We ran PBE0@PBE on AlGaInAs3 (010) (Imm2, #44) (10.3 Å film) and found that its calculated band gap is 2.06 eV. We ran HSE06@PBE on the (001) surface of NaBiF6 (Fm-3m) (8.6 Å film) and found that its calculated band gap is 5.41 eV. When a two-dimensional crystal of Ga2TeS is calculated with HSE06@PBE, the calculated band gap is 1.63 eV. We ran GFN1-xTB (tight binding) on SnSi5Ge3C3 (Cm, #8) and found that its calculated band gap is 0.00 eV. When a two-dimensional crystal of In2SeS (P-3m1, #164) (2 layers) is calculated with DFT (LDA), the calculated band gap is 1.11 eV. In experiments on ZnMgO2 (alloy, P63mc), the band gap is 4.5 eV (film). When ZnMgO2 (P4/mmm, #123) is calculated with DFT-PBE, the calculated band gap is 1.66 eV. When bulk CrTe (B8_1 (NiAs type), P63/mmc) is measured, the band gap is 0 eV (metallic, no gap). When the (11-20) surface of NiAs-type CrTe (P63/mmc) (8.1 Å film) is calculated with HSE03, the calculated band gap is 0.00 eV. We ran DFT-PBEsol on AuCo (P4/mmm, #123) and found that its calculated band gap is 0.00 eV. When ZnCdMg2O4 (11-20) (R3m, #160) (7.8 Å film) is calculated with vdW-DF, the calculated band gap is 1.27 eV. When K2Cd2O3 (P21/c) is calculated with DFT-HSE06, the calculated band gap is 1.91 eV. When 1T-VS2 is calculated with LDA (VWN), the calculated band gap is 0.00 eV. In the lab, RbF (Fm-3m) shows a band gap of 10.3 eV (NaCl structure). We ran HSE06@PBE on B1 RbF and found that its calculated band gap is 7.82 eV. We ran HSE06@PBE on a two-dimensional crystal of Li4OI2 (I4/mmm, #139) (2 layers) and found that its calculated band gap is 5.53 eV. When Ge2N2O (Cmc2_1, #36) is calculated with HSE06@PBE, the calculated band gap is 4.09 eV. As measured, Bi2Te3 (rhombohedral tetradymite, R-3m) has a band gap of 0.14 eV (film, 10 layers, 300 K, ARPES). We ran HSE06@PBE on a two-dimensional crystal of Bi2Te3 (R-3m, #166) (2 layers) and found that its calculated band gap is 0.83 eV. When NaCl-type ThN (001) (10.2 Å film) is calculated with DFT-r2SCAN, the calculated band gap is 0.00 eV. We ran HSE06@PBE on Ga3As2Sb (Imm2, #44) and found that its calculated band gap is 0.74 eV. When the (11-20) surface of HgZn4S5 (R3m) (5.8 Å film) is calculated with DFT-PBEsol, the calculated band gap is 1.93 eV. As measured, Mo2S3Se (alloy, P63/mmc) has an optical gap of 1.79 eV (1 layer, photoluminescence). We ran DFT-HSE06 on a two-dimensional crystal of Mo2S3Se (P2_1/m, #11) (3 layers) and found that its calculated band gap is 1.55 eV. As measured, bulk CaCl2 (Pnnm) has a band gap of 10.5 eV (single crystal, XPS and quantum yield). When CaCl2 (110) (Fm-3m, #225) (7.0 Å film) is calculated with DFT-PBE, the calculated band gap is 4.29 eV. When the (11-20) surface of TaNb3N4 (P-6m2) (7.4 Å film) is calculated with DFT-r2SCAN, the calculated band gap is 0.00 eV. We ran BLYP on W2ZrHfN4O4 (Cm, #8) and found that its calculated band gap is 1.12 eV. When the (100) surface of HfIrSi2 (Pmn21) (6.1 Å film) is calculated with revPBE, the calculated band gap is 0.00 eV. When a film, in (010) orientation, of FeSb2 (about 13 Å thick, with As for the outermost Sb) is calculated with WC, the calculated band gap is 0.00 eV. We ran DFT (LDA) on AlIn2NP2 (11-20) (P3m1, #156) (5.8 Å film) and found that its calculated band gap is 0.62 eV. When ZrW2TaSe8 (Pmm2, #25) is calculated with r2SCAN+D3(BJ), the calculated band gap is 0.00 eV. Experiment gives Ag2CO3 (P21/m) a band gap of 2.5 eV (monoclinic). We ran RPBE on Ag2CO3 (P21/m) and found that its calculated band gap is 0.61 eV. We ran DFT-HSE06 on MgKF3 fluoroperovskite and found that its calculated band gap is 9.13 eV. We ran HSE06@PBE on GaIn2P3 (100) (I-4m2, #119) (6.1 Å film) and found that its calculated band gap is 1.01 eV. We ran DFT (LDA) on Cd4MgSTe4 (010) (Cm, #8) (9.1 Å film) and found that its calculated band gap is 1.68 eV. When SnSiO4 (010) (Cmmm, #65) (6.5 Å film) is calculated with HSE06@PBE, the calculated band gap is 3.17 eV. When BN (R3m) is measured, the optical gap is 5.95 eV (3-layer polytype, 8 K, micro-photoluminescence). When rhombohedral BN is calculated with PBE0@PBE, the calculated band gap is 6.09 eV.